DFT results

1. CsCl-type caesium iodide: r2SCAN+rVV10 density 4.62 g/cm³, energy above competing phases -305 meV/atom, cohesive energy 2.92 eV/atom [experiment: density 4.525 g/cm³ (single crystal, 298 K), cohesive energy 128.3 kcal/mol (298 K)]
2. hexagonal ZnLaSi (P-6m2): DFT (r2SCAN) density 5.68 g/cm³, states at Fermi level 0.60 per eV per atom
3. Li2PdGe (F-43m): isotropic Eliashberg theory in r2SCAN superconducting temperature by isotropic Eliashberg theory in r2SCAN 1.1 K
4. orthorhombic Re4NdSi2 (Cmmm): DFT (PBEsol) rise of pressure for each kelvin at fixed volume and 300 K by PBEsol 3.17 MPa/K, absolute value of the mean linear thermal expansion at 300 K by PBEsol 5.7 10⁻⁶/K
5. GdAc4S5 (I4/m): time-dependent LDA main peak of electron energy loss by TDDFT 25.4 eV
6. RbAu (Cmcm): DFT (PBEsol) volume 35 Å³ per atom [experiment: RbAu (Pm-3m): volume 34.41 Å³/atom (293 K, diffraction)]
7. Sc2Au (Pnma): DFT (PBEsol) volume 21 Å³ per atom
8. rhombohedral TaLuN2 (R3m), temperature: 300: Boltzmann equation in PET-MAD, on a structure that the potential relaxed and DFT didn't mean lattice thermal conductivity at 300 K by the Boltzmann equation in a learned potential 72.73 W/(m K), lattice thermal conductivity in its best direction at 300 K by the Boltzmann equation in a learned potential 86.78 W/(m K), lattice thermal conductivity in its worst direction at 300 K by the Boltzmann equation in a learned potential 44.64 W/(m K), ratio of the best direction's lattice thermal conductivity to the worst's at 300 K by the Boltzmann equation in a learned potential 1.94, mean lattice thermal conductivity with one isotope of each element at 300 K by the Boltzmann equation in a learned potential 72.82 W/(m K), mean width of the phonons, as a share of their frequency, at 300 K by the Boltzmann equation in a learned potential 0.3 %
9. trigonal WAs2Te2 (P3m1), start: r²SCAN: G₀W₀@r2SCAN least direct gap by G0W0 from r2SCAN 1.31 eV, excess of the least direct gap over the band gap by G0W0 from r2SCAN 0.23 eV
10. trigonal In2CdTe3 (P3m1): r2SCAN with spin-orbit coupling Rashba coefficient of the valence edge in r2SCAN 0.17 eV Å, valley splitting of the valence edge in r2SCAN 0.000 meV
11. tetragonal MoMg3Er4 (I4/mmm): DFT (r2SCAN) volume 25 Å³ per atom
12. PdCuH2 (R-3m): DFT (r2SCAN) energy of formation 0.1 eV per atom
13. Heusler Ni2HfAl (Fm-3m): DFT (r2SCAN) density 9.72 g/cm³, energy above competing phases 17 meV/atom, cohesive energy 5.45 eV/atom, states at Fermi level 0.67 per eV per atom
14. cubic ordered LiI0.25Cl0.75 (Pm-3m): HSE06, on the structure from r2SCAN+rVV10 electronic permittivity in HSE06 3.08
15. tetragonal Be4Ti3B4 (I4/mmm): DFT (PBEsol) volume 9 Å³ per atom
16. monoclinic HgSrS2 (C2/m): DFT (r2SCAN) density 5.10 g/cm³, energy above competing phases 56 meV/atom
17. orthorhombic Zn7Ru4Y3 (Immm): DFT (r2SCAN) volume 17 Å³ per atom
18. cubic Pd2MgLi (Fm-3m): DFT (r2SCAN) energy of formation -0.6 eV per atom
19. tetragonal InBa3Se4Cl (I4/mcm): r2SCAN, of the electrons alone birefringence 0.105, refractive index 2.283
20. trigonal TlLi3F6 (P-3c1): DFT (r2SCAN) volume 11 Å³ per atom
21. ZrGa3 (Pm-3m): DFT (r2SCAN) resistivity at 300 K 14 μΩ cm
22. tetragonal ZnNaP (P4/nmm): GW (G₀W₀@r2SCAN) theoretical band gap 2.0 eV
23. scheelite-type PbWO4 (I41/a): r2SCAN+rVV10 density 8.52 g/cm³, energy above competing phases -74 meV/atom, cohesive energy 5.92 eV/atom [experiment: density 8.2 g/cm³ (single crystal)]
24. trigonal Ac2NaCsO4 (P3m1): G₀W₀@r2SCAN least direct gap by G0W0 from r2SCAN 5.17 eV, excess of the least direct gap over the band gap by G0W0 from r2SCAN 0.10 eV